Computed values

formula  space group  system  measured  functional  remark  result
Sn$_2$Zn$_2$S$_3$Se  P3m1  -  -  PBEsol  -  volume 26 Å³/atom
Al-Pt-Ni-Zn compound AlPtNiZn  I-4m2  -  -  PET-OMat-S (machine-learned potential)  without LO-TO splitting  highest zone-center phonon frequency 282 cm-1
Ba4N2HI  R-3m  -  -  r²SCAN  -  volume 28 Å³/atom
MgCdZn$_2$Te$_3$S  Cm  -  -  LDA  -  mean electron effective mass 0.10 m_e
TlHF$_2$  R-3m  uniaxially strained by +1% along [0001]  -  r²SCAN  doubtful: two programs disagree under PBEsol  static dielectric constant 25
V5Pd  Cmmm  -  -  HSE06  -  density of states within about 0.2 eV of the Fermi level 0.600 states/eV per atom; shear modulus (Hill average) 76.70 GPa; Young's modulus (Hill average) 205.2 GPa; Poisson's ratio (Hill average) 0.338; longitudinal speed of sound in a polycrystal 6.441 km/s; transverse speed of sound in a polycrystal 3.189 km/s
B4N2PAs  P3m1  -  -  PBEsol  -  formation energy -0.2 eV/atom
PbCd$_3$Zn$_2$Se$_6$ (lead cadmium zinc selenide)  Cm  -  -  HSE06  doubtful  hole mass (harmonic mean over directions) 1.147 m_e
Ti6AuAs2  P-62m  -  -  PBEsol  -  calculated band gap 0.0 eV
BaSi2  P4332  +2% biaxial strain in the (111) plane  unstrained BaSi2 (P-3m1): volume = 25.20 Å³/atom (diffraction)  SG4  -  volume 25 Å³/atom
L10 PtMn  -  +0.75% isotropic strain within the (110) plane  -  PBEsol+SOC  -  net magnetic moment 0.0 μB/atom
Nb-Co-Ir compound Nb$_{10}$CoIr  C2/m  -  -  r²SCAN  -  formation energy -0.1 eV/atom